Calculated properties

cubic cesium lead mercury fluoride Cs2PbHgF6 [#225] by evGW0 from PBE → least direct gap by evGW0 5.38 eV
PTeO4F [Cc] by evGW0 from r2SCAN → least direct gap by evGW0 8.07 eV
orthorhombic Be2B2O5 [#33] by evGW0 from r2SCAN → least direct gap by evGW0 12.23 eV
LiBeP [P4/nmm] by evGW0 from PBE → least direct gap by evGW0 2.58 eV
tetragonal rubidium palladium hydride Rb2PdH2 [#139] by evGW0 from PBE → least direct gap by evGW0 2.72 eV
plumboselite (Pb3O2(SeO3)) [Cmc21] by evGW0 from PBE → least direct gap by evGW0 3.95 eV
rhombohedral sodium tantalum nitride NaTaN2 [#166] by evGW0 from PBE → least direct gap by evGW0 2.96 eV
trigonal Mg2SCl2 [#164] by evGW0 from r2SCAN → least direct gap by evGW0 6.78 eV
Rb2S [Pnma] by evGW0 from PBE → least direct gap by evGW0 4.11 eV
cubic rubidium hexabromostannate by evGW0 from PBE → least direct gap by evGW0 3.51 eV
hexagonal As2S3 (arsenic trisulfide) [#185] by evGW0 from PBE → least direct gap by evGW0 2.51 eV [observed: As2S3 (phase not stated): smallest direct gap = 2.9 eV (single crystal, 10 K, strong direct-transition edge, optical absorption)]
monoclinic Be2(BF4)F3 [#5] by evGW0 from r2SCAN → least direct gap by evGW0 14.69 eV
2H-gallium phosphide by evGW0 from r2SCAN → least direct gap by evGW0 2.42 eV [observed: GaP (P63mc): band gap = 2.19 eV (nanostructure, film, 10 K, photoluminescence excitation)]
tetragonal BeP2O6 (beryllium metaphosphate) [#96] by evGW0 from r2SCAN → least direct gap by evGW0 10.27 eV
Hf2GeO6 [C2/c] by evGW0 from r2SCAN → least direct gap by evGW0 6.47 eV
fergusonite YNbO4 [C2/c] by evGW0 from PBE → least direct gap by evGW0 6.05 eV [observed: band gap = 4.56 eV (monoclinic fergusonite, powder, 300 K, diffuse reflectance)]